At the PBEsol level, tetragonal NaAlGa in P4/nmm shows an enthalpy of formation of -0.07 eV/atom.
Measurements on LaZn5 (P6/mmm) find a formation enthalpy of -188.4 kJ/mol, or -0.3254 eV/atom (powder, 298 K, solution calorimetry in liquid tin). According to PBE, hexagonal LaZn₅ in P6/mmm has an enthalpy of formation of -0.32 eV/atom.
At the r2SCAN level, orthorhombic W₂IrCu in Pmm2 shows an enthalpy of formation of 0.02 eV/atom.
At the PBEsol level, CdZn2Te3 in I-4m2 shows an enthalpy of formation of -0.38 eV/atom.
According to r2SCAN, trigonal Zr₃MoAl₂N₂ in P3m1 has an enthalpy of formation of -0.95 eV/atom.
As measured, MgSiO3 (enstatite, Pbca) has a formation enthalpy of -1548.9 kJ/mol (298 K). According to r2SCAN, rhombohedral MgSiO₃ in R3̄c (remark: doubtful: it includes the strain energy of another functional's geometry) has an enthalpy of formation of -2.72 eV/atom.
In experiments on SrSe (Fm-3m), the formation enthalpy is -387 kJ/mol (cubic). At the SCAN level, rock-salt SrSe in Fm3̄m shows an enthalpy of formation of -2.34 eV/atom.
According to revPBE, tetragonal HfTaC₂ in P4/mmm has an enthalpy of formation of -0.83 eV/atom.
According to PBEsol, TaSi2C3 in I-4m2 has an enthalpy of formation of 0.08 eV/atom.
According to r2SCAN, tetragonal NiAgCu₂ in I4/mmm has an enthalpy of formation of 0.16 eV/atom.
At the PBEsol level, trigonal NbTiCN in P3m1 shows an enthalpy of formation of -0.84 eV/atom.
According to PBEsol+D3(BJ), cubic Zn₂AuGe in F4̄3m (remark: doubtful: it includes the strain energy of another functional's geometry) has an enthalpy of formation of 0.13 eV/atom.
At the PET-MAD-S 1.6 (machine-learned potential) level, hexagonal TaNb₂N₃ in P6̄m2 shows an enthalpy of formation of -1.37 eV/atom.
At the PBEsol level, trigonal BaB₂H₂ in P3̄m1 shows an enthalpy of formation of 0.01 eV/atom.
According to PBEsol, RuCu2Al in F-43m has an enthalpy of formation of -0.14 eV/atom.
At the r2SCAN level, tetragonal BeZnS₂ in P4̄m2 shows an enthalpy of formation of -1.09 eV/atom.